{"compound": "monoclinic MgPbAsO4F", "space_group": "C2/c", "method": "GGA-PBEsol", "volume [Å³/atom]": 13}
{"compound": "tetragonal Sc-Ti-Pd compound ScTiPd6", "space_group": "P4/mmm", "system": "-1% biaxial strain in the (001) plane", "method": "GGA-PBEsol", "volume [Å³/atom]": 15}
{"compound": "cubic trichromium silicide (Cr3Si)", "space_group": "Pm-3n", "system": "+1% biaxial strain in the (001) plane", "method": "MACE-MPA-0 (machine-learned potential)", "volume [Å³/atom]": 12, "expt.": "unstrained Cr3Si (Pm-3n): volume 11.81 Å³/atom (diffraction)"}
{"compound": "La4RhAu2In", "space_group": "R-3m", "method": "r²SCAN", "volume [Å³/atom]": 27}
{"compound": "monoclinic Ge6S3Se2Te", "space_group": "Cm", "system": "-2.4% biaxial strain in the (001) plane", "method": "GGA-PBEsol", "volume [Å³/atom]": 21}
{"compound": "Pb3GeO8", "space_group": "P2", "method": "PET-OMat-S (machine-learned potential)", "volume [Å³/atom]": 13}
{"compound": "hexagonal silicon(IV) selenide (SiSe2)", "space_group": "P6322", "method": "BLYP", "volume [Å³/atom]": 38, "expt.": "SiSe2 (Ibam): volume 28.28 Å³/atom (diffraction)"}
{"compound": "cubic manganese mercury selenide (MnHg3Se4)", "space_group": "P-43m", "system": "-0.5% biaxial strain in the (111) plane", "method": "MACE-MPA-0 (machine-learned potential)", "volume [Å³/atom]": 29}
{"compound": "PtTe", "space_group": "P63/mmc", "method": "vdW-DF3-opt1", "volume [Å³/atom]": 22, "expt.": "volume 19.93 Å³/atom (diffraction)"}
{"compound": "SrTeF6", "space_group": "C2/m", "method": "PET-MAD-S 1.6 (machine-learned potential)", "volume [Å³/atom]": 21}
{"compound": "cubic zinc nickel oxide (ZnNi3O4)", "space_group": "Pm-3n", "method": "OFR2", "volume [Å³/atom]": 9}
{"compound": "orthorhombic Fe-Co-Ni-Pt compound FeCo2Ni2Pt", "space_group": "Amm2", "system": "Amm2 order with 50% unlike pairs", "method": "GGA-PBEsol", "volume [Å³/atom]": 11}
{"compound": "orthorhombic barium calcium bismuth oxide (BaCa4Bi2O2)", "space_group": "Pmm2", "method": "SevenNet-0+D3(BJ) (machine-learned potential)", "volume [Å³/atom]": 26}
{"compound": "orthorhombic Ti4BC", "space_group": "Imma", "method": "SevenNet-l3i5 (machine-learned potential)", "volume [Å³/atom]": 14}
{"compound": "monoclinic ruthenium triiodide (RuI3)", "space_group": "C2/m", "method": "r2SCAN+rVV10", "volume [Å³/atom]": 33}
{"compound": "orthorhombic KRbC2O2", "space_group": "Cmcm", "system": "+3% uniaxial strain along [010]", "method": "GGA-PBEsol", "volume [Å³/atom]": 18}
{"compound": "rhombohedral AlLuB2O6", "space_group": "R-3", "method": "SevenNet-0 (machine-learned potential)", "volume [Å³/atom]": 10}
{"compound": "cubic Y-Fe compound YFe2", "space_group": "Fd-3m", "method": "r²SCAN", "remark": "doubtful", "volume [Å³/atom]": 17}
{"compound": "trigonal gold silver antimonide (Au5Ag4Sb)", "space_group": "P3m1", "system": "at 8 GPa", "method": "r²SCAN", "volume [Å³/atom]": 19}
{"compound": "orthorhombic molybdenum(VI) fluoride", "system": "+0.75% uniaxial strain along [001]", "method": "r2SCAN+D3(BJ)", "remark": "doubtful: the pseudopotential, basis or grid may have caused an error", "volume [Å³/atom]": 14, "expt.": "unstrained MoF6 (Pnma): volume 14.21 Å³/atom (diffraction)"}
{"compound": "rhombohedral calcium indium manganese sulfide (Ca2In3MnS8)", "space_group": "R-3m", "method": "SevenNet-l3i5 (machine-learned potential)", "volume [Å³/atom]": 24}
{"compound": "cubic Li-Zr-Pd-Al compound LiZrPdAl", "space_group": "F-43m", "method": "r²SCAN", "volume [Å³/atom]": 16}
{"compound": "orthorhombic Ta-Cu-Al compound TaCu6Al5", "space_group": "Cmmm", "system": "+0.8% biaxial strain in the (001) plane", "method": "r²SCAN", "volume [Å³/atom]": 13}
{"compound": "rhombohedral C6F15P", "space_group": "R-3", "method": "r2SCAN+D3(BJ)", "volume [Å³/atom]": 12, "expt.": "volume 12.85 Å³/atom (100 K, diffraction)"}